First-principles data

formula, symmetry, measured, theory, volume [Å³ per atom]
O3-TiNaO2, -, -, LDA, 9.9
LuNaO2, #166, -, r²SCAN, 13.1
ZnNi15Co4, #123, -, r²SCAN, 10.7
Mg7Be8InS16, P-4, -, r2SCANh, 18.4
Be2Os2SiP, #5, -, r²SCAN, 11.3
CaYAlO4, Cmcm, -, r²SCAN, 11.2
Rb2VSe3, C2/m, -, r²SCAN, 34.2
AlAu8Ag2, #12, -, r²SCAN, 17.2
SrSc39O5N35, P4/m, -, r²SCAN, 11.4
Pd6ScNa, #123, -, r²SCAN, 15.8
W4InMg2CuO16, #13, -, HSE06, 11.3
Pb2Tl2S3, #166, -, r2SCAN+rVV10, 27.7
indium monotelluride (InTe), #63, InTe (Fm-3m): volume 29.22 Å³/atom (diffraction), r2SCAN+rVV10, 31.1
Si22BAsO48, #5, -, r²SCAN, 12.4
Be5SeS4, R3m, -, HSE06+D3, 14.3
La6Ce3N10, C2/m, -, r²SCAN, 18.6
TlCu12In6Al5S24, C2, -, r2SCANh, 20.1
WMg3O6, #146, -, r²SCAN, 10.5
Be2Co3U, #191, -, r²SCAN, 11.8
NaCaC3, I213, -, r²SCAN, 15.6
Cu3KS2, #227, Cu3KS2 (C2/m): volume 18.23 Å³/atom (diffraction), r2SCAN+rVV10, 20.4
NiRb2Te2, #12, -, r2SCAN+rVV10, 32.8
FeCo2Ni2, Cmmm, -, r²SCAN, 10.9
Al2Ca3As4, #58, -, r2SCAN+rVV10, 23.8